First-principles data

| formula | space group | system | functional | remark | result | expt. |
|---|---|---|---|---|---|---|
| AlCuAg | No. 107 | - | PW91 | - | density of electronic states g(E) within roughly 0.2 eV on either side of the Fermi level 0.224 states/eV per atom; average vF 11.09 10⁵ m/s | - |
| CoIrSi2 | No. 26 | - | PBE | - | cell volume per atom 12.9 A^3/atom | - |
| GaAgSeTe | - | freestanding sheet | rSCAN | doubtful | work function 5.74 eV | - |
| InSc2YN4 | No. 25 | (001) biaxial strain, ε = +0.8% | PBE | - | strain energy 1.694 meV per atom; average of the two in-plane principal stresses (tension taken as positive) 3.030 GPa | - |
| Au4Al5Ga3 | P-42m | P-42m order with 58% unlike pairs | optB88-vdW | doubtful: it includes the strain energy of another functional's geometry | E_f -0.37 eV per atom | - |
| FeMnBO4 | No. 62 | - | r2SCAN | - | highest spin moment of any atom 4.460 Bohr magnetons | - |
| InBN2 | No. 156 | - | r2SCAN | - | cell volume per atom 10.6 A^3/atom | - |
| SnMoSi | No. 153 | (0001) biaxial strain, ε = -2% | MACE-MPA-0 (machine-learned potential) | - | cell volume per atom 15.9 A^3/atom | - |
| GeSiO4 | No. 5 | uniaxially strained by +1.2% along [100] | PBE | - | conduction-band effective mass 0.65 mₑ | - |
| δ′-Ti2N | - | (001) biaxial strain, ε = -1.5% | PBE | - | cell volume per atom 12.5 A^3/atom | unstrained Ti2N (I41/amd): volume = 12.58 Å³/atom (diffraction) |
| ScAlO3 | No. 156 | at 4.5 gigapascals | r2SCAN | - | calculated smallest direct gap 4.574 eV | - |
| ZrHfGe2O8 | No. 8 | - | MACE-MPA-0 (machine-learned potential) | without LO-TO splitting | ω_max(Γ) 710 cm⁻¹ | - |
| WNbS2Te2 | - | freestanding sheet, -0.5% equibiaxial in-plane strain | rVV10 | - | calculated band gap 0.00 eV | - |
| FeBiO2S | No. 99 | uniaxially strained by +4.5% along [110] | PBE | - | average Poisson strain -1.051 % | - |
| Te3MoO12 | No. 65 | - | PET-OMat-S (machine-learned potential) | - | cell volume per atom 13.9 A^3/atom | - |
| Co6ScAsP3 | No. 187 | - | SCAN | doubtful: it includes the strain energy of another functional's geometry | E_f -0.62 eV per atom | - |
| Mn2NiS2Se | P3m1 | - | PBEsol | doubtful | magnetic moment 1.23 μB/atom | - |
| LiAgTaNbO6 | R3 | - | PBE | - | calculated smallest direct gap 2.216 eV | - |
| Al8P3As5 | No. 38 | in the Ga8P3As5 lattice | PBEsol | - | conduction-band effective mass 0.31 mₑ | - |
| Zn4MgS5 | No. 160 | at 16 gigapascals | LDA | - | lattice parameter a 3.605 Å; lattice constant c 44.45 Å; density 4.443 g cm⁻³; mean distance to the closest neighbouring atom 2.202 Å; min. Mg–1NN distance 2.263 Å; largest Mg–ligand distance in the first coordination shell 2.290 Å | - |
| Cu3VTi2 | No. 156 | - | LDA | - | density of electronic states g(E) within roughly 0.2 eV on either side of the Fermi level 0.884 states/eV per atom | - |
| ZrSiO4 | No. 150 | - | revTPSS | - | conduction-band effective mass 0.77 mₑ | - |
| LaY4N5 | R-3m | +2% biaxial strain in the (0001) plane | PBE | - | lowest optical phonon frequency at Γ (imaginary shown as negative) -34.61 cm⁻¹ | - |
| baddeleyite-type TiO2 | - | - | MACE-MPA-0 (machine-learned potential) | - | cell volume per atom 10.0 A^3/atom | volume = 8.68 Å³/atom (diffraction) |